Calculated properties

formula  space group  case  method  remark  result  expt.
Pb2HfTiO6  P4mm  -  PBEsol  -  calculated electronic band gap 2.40 eV  -
ordered WSe1.25Te0.75  Cm  biaxially strained by +2.4% in the (100) plane  PBE+D3(BJ)  -  atomic volume 22.4 A^3/atom  -
HfGe3O8  P2  -  optB88-vdW  doubtful  reciprocal of the direction-averaged inverse hole effective mass 1.950 m_0  -
Ir1 Li2 O6 Re1  R3  biaxially strained by -1% in the (0001) plane  SevenNet-0 (machine-learned potential)  -  atomic volume 10.1 A^3/atom  -
ordered Mg0.5Zn0.5S0.5Se0.5  Pmm2  -  LDA  -  atomic volume 22.1 A^3/atom  -
ordered In0.5Ga0.5P  P3m1  (0001) biaxial strain, ε∥ = -4.5%, ε⊥ = 0  r2SCAN  -  calculated electronic band gap 1.19 eV  unstrained In0.5Ga0.5P (alloy, F-43m): band gap 1.98 eV
BeCe2As2Te  P-6m2  -  SevenNet-l3i5 (machine-learned potential)  doubtful: it relaxed to a cell whose proportions differ from the given one's by over 8%; without LO-TO splitting  highest optical phonon frequency at Γ 872 cm⁻¹  -
Fe2 Mn1 Ni3  P2/m  biaxially strained by -2.25% in the (001) plane  WC  -  electronic DOS in a window of about ±0.2 eV centered on the Fermi energy 1.025 states/eV per atom; spin polarisation of the electronic states near the Fermi level 29.08 %; maximum site-projected spin moment 2.321 Bohr magnetons  -
Ca2 Hf1 Nb1 O6  P4/mmm  -  MACE-MPA-0 (machine-learned potential)  -  enthalpy of formation -3.09 eV atom⁻¹  -
Ag1 Ga1 H4 O4  P2/m  -  HSE06@PBE  -  calculated electronic band gap 2.65 eV  -
Sc4YN5  I4/mmm  -1% uniaxial strain along [001]  LDA  -  electronic DOS in a window of about ±0.2 eV centered on the Fermi energy 0.030 states/eV per atom  -
niobium diselenide  -  ultrathin sheet  LDA  without LO-TO splitting  highest optical phonon frequency at Γ 298 cm⁻¹  -
CsFeS2  Immm  -  MACE-MPA-0 (machine-learned potential)  -  atomic volume 27.0 A^3/atom  volume 28.79 Å³/atom (diffraction)
Al1 C1 Cr1 Ti1  P3m1  P3m1 ordering, 33% unlike pairs  PBE  -  electronic DOS in a window of about ±0.4 eV centered on the Fermi energy 0.620 states/eV per atom  -
Ag1 Au1 Cd2  Pmm2  -  r2SCAN  doubtful: it includes the strain energy of another functional's geometry  enthalpy of formation -0.14 eV atom⁻¹  -
Bi3 Sb1 Te6  R-3m  -  MACE-MPA-0+D3(BJ) (machine-learned potential)  -  enthalpy of formation -0.23 eV atom⁻¹  -